Computed values

| compound | symmetry | experiment | functional | result |
|---|---|---|---|---|
| Co4 Fe2 Mn1 Ni5 | Pmmm, #47 | - | r2SCAN+rVV10 | net magnetization 1.6 Bohr magnetons per atom |
| Mg1 N2 Sn1 | P3m1, #156 | Mg1 N2 Sn1 (alloy, Fm-3m): band gap 2.3 eV | PBE0 | calculated minimum direct energy gap 1.335 eV |